Task: estimate the DFT (PBEsol) result for substitutional chromium on the vanadium site (Cr_V) in hexagonal Nb3VS6 (space group P6_322) (1 in every 4 substituted).
Answer: lattice constant a 5.716 Å, lattice constant c 11.98 Å, mean distance from the doped site to its 6 nearest neighbours 2.365 Å and change in volume per atom -0.347 %

Task: estimate the r2SCAN meta-GGA result for Ni3AgAl4 (space group P4/mmm).
Answer: lattice constant a 2.874 Å and lattice constant c 12.42 Å

Task: estimate the r2SCAN meta-GGA result for Sc substituting for Ga in D03 Fe3Ga (space group Fm-3m) (12.5% Sc).
Answer: lattice constant a 5.830 Å, mean distance from the doped site to its 8 nearest neighbours 2.562 Å and change in volume per atom 1.811 %

Task: estimate the r2SCAN meta-GGA result for substitutional chromium on the titanium site (Cr_Ti) in rhombohedral barium titanate (25% Cr doping).
Answer: lattice constant a 5.650 Å, lattice constant c 6.946 Å, mean distance from the doped site to its 6 nearest neighbours 1.976 Å and change in volume per atom -1.567 %

Task: estimate the r2SCAN meta-GGA result for substitutional iron on the platinum site (Fe_Pt) in C15 Laves phase BaPt2 (1 in every 16 substituted).
Answer: lattice constant a 7.993 Å, mean distance from the doped site to its 6 nearest neighbours 2.712 Å and change in volume per atom 0.114 %

Q: What does r2SCAN meta-GGA give for Cd substituting for Au in Ca2Pd3AuSi4 (space group P-4m2) (1 in 4)?
A: The lattice constant a is 4.238 Å, the lattice constant c is 9.921 Å, the mean distance from the doped site to its 4 nearest neighbours is 2.601 Å and the change in volume per atom is 0.554 %.

Task: estimate the r2SCAN meta-GGA result for Hf5Zn2Al (space group Fmmm).
Answer: lattice constant a 6.099 Å, lattice constant b 6.101 Å, lattice constant c 16.33 Å, density 11.48 g/cm³, mean distance to the nearest neighbour 2.929 Å and mean distance from Al to its 12 nearest neighbours 3.049 Å

Task: estimate the r2SCAN meta-GGA result for NaCdAs (space group Pnma).
Answer: lattice constant a 7.546 Å, lattice constant b 4.465 Å and lattice constant c 8.068 Å
Experimentally, it has a = 7.576, b = 4.471, c = 8.044 Å (diffraction, on the paper's own axes).

Task: estimate the r2SCAN meta-GGA result for substitutional iron on the tin site (Fe_Sn) in NiAs-type SnCu (1 in every 16 substituted).
Answer: lattice constant a 4.107 Å, lattice constant c 5.008 Å, mean distance from the doped site to its 6 nearest neighbours 2.635 Å and change in volume per atom -1.648 %

Q: What does DFT (PBEsol) give for Bi substituting for S (site 2 of 3) in GeS2 (space group Fdd2) (1 in 24)?
A: The lattice constant a is 11.22 Å, the lattice constant b is 22.39 Å, the lattice constant c is 8.184 Å, the mean distance from the doped site to its 2 nearest neighbours is 2.721 Å and the change in volume per atom is 3.658 %.

Task: estimate the r2SCAN meta-GGA result for Ga substituting for Al (site 4 of 5) in Ag2Cu5Al5 (space group P3m1) (5% Ga).
Answer: lattice constant a 2.788 Å, lattice constant c 25.32 Å, mean distance from the doped site to its 12 nearest neighbours 2.731 Å and change in volume per atom 0.054 %

Q: What does r2SCAN meta-GGA give for Na substituting for Li (site 2 of 2) in Li2CoSnS4 (space group Pc) (1 in 8)?
A: The lattice constant a is 6.397 Å, the lattice constant b is 6.727 Å, the lattice constant c is 10.30 Å, the mean distance from the doped site to its 4 nearest neighbours is 2.673 Å and the change in volume per atom is 2.272 %.

Q: What does r2SCAN meta-GGA give for Cs substituting for Ba in BaH2Sn2O4 (space group P21/m) (1 in 4)?
A: The lattice constant a is 7.287 Å, the lattice constant b is 5.780 Å, the lattice constant c is 7.823 Å, the mean distance from the doped site to its 5 nearest neighbours is 2.973 Å and the change in volume per atom is 2.027 %.

Task: estimate the DFT (PBEsol) result for substitutional tellurium on the iodine site (Te_I) in tetragonal CsRbBrI (space group P4/mmm) (25% Te doping).
Answer: lattice constant a 5.190 Å, lattice constant c 7.239 Å, mean distance from the doped site to its 6 nearest neighbours 3.656 Å and change in volume per atom -0.184 %

Task: estimate the r2SCAN meta-GGA result for Cu substituting for Ta in Ca2Ta2O7 (space group Fd-3m) (1 in 8).
Answer: lattice constant a 10.37 Å, mean distance from the doped site to its 6 nearest neighbours 1.926 Å and change in volume per atom -1.862 %

Task: estimate the r2SCAN meta-GGA result for substitutional gallium on the indium site (Ga_In) (site 2 of 5) in triclinic In5AlPSb5 (space group P1) (1 in every 20 substituted).
Answer: lattice constant a 4.497 Å, lattice constant b 9.001 Å, lattice constant c 10.06 Å, mean distance from the doped site to its 4 nearest neighbours 2.602 Å and change in volume per atom -0.820 %

Task: estimate the r2SCAN meta-GGA result for tetragonal Zr2PdZn2 (space group P4/mbm).
Answer: lattice constant a 6.734 Å and lattice constant c 3.900 Å

Task: estimate the r2SCAN meta-GGA result for substitutional tungsten on the vanadium site (W_V) in tetragonal zircon bismuth vanadate (space group I4_1/amd) (12.5% W doping).
Answer: lattice constant a 7.331 Å, lattice constant c 6.503 Å, mean distance from the doped site to its 4 nearest neighbours 1.773 Å and change in volume per atom 1.729 %

Q: What does r2SCAN+rVV10 give for substitutional indium on the zirconium site (In_Zr) in monoclinic ZrTiTe4 (space group P2/m) (1 in every 4 substituted)?
A: The lattice constant a is 6.635 Å, the lattice constant b is 3.912 Å, the lattice constant c is 6.803 Å, the mean distance from the doped site to its 6 nearest neighbours is 2.949 Å and the change in volume per atom is 1.220 %.

Task: estimate the HSE06 hybrid DFT result for orthorhombic Al2BAs3 (space group Imm2).
Answer: lattice constant a 3.760 Å, lattice constant b 11.42 Å, lattice constant c 5.464 Å, density 4.099 g/cm³, mean distance to the nearest neighbour 2.216 Å and shortest distance between two atoms 2.083 Å

Task: estimate the r2SCAN meta-GGA result for magnesium on a lattice site (Mg_Cr) (14-fold site) in cubic chromium (Cr) (space group Pm-3n) (1 in every 32 substituted).
Answer: lattice constant a 4.528 Å, mean distance from the doped site to its 14 nearest neighbours 2.664 Å and change in volume per atom 1.271 %

Task: estimate the r2SCAN meta-GGA result for substitutional selenium on the tellurium site (Se_Te) in tetragonal Sc5SbTe4 (space group I4/m) (1 in every 12 substituted).
Answer: lattice constant a 9.268 Å, lattice constant c 5.862 Å, mean distance from the doped site to its 6 nearest neighbours 2.687 Å and change in volume per atom -1.373 %

Task: estimate the HSE06 hybrid DFT result for substitutional antimony on the bismuth site (Sb_Bi) in tetragonal BiAlO3 (space group P4mm) (1 in every 8 substituted).
Answer: lattice constant a 3.607 Å, lattice constant c 4.525 Å, mean distance from the doped site to its 4 nearest neighbours 2.136 Å and change in volume per atom -0.122 %

Q: What does DFT (PBEsol) give for a thin (010)-oriented layer of AuAg4Sn (thickness: approx. 9 Å, indexing: ordered cell)?
A: The lattice constant a is 4.692 Å, the lattice constant b is 14.79 Å, the mean distance to the nearest neighbour is 2.783 Å and the height between the outermost atoms is 7.844 Å.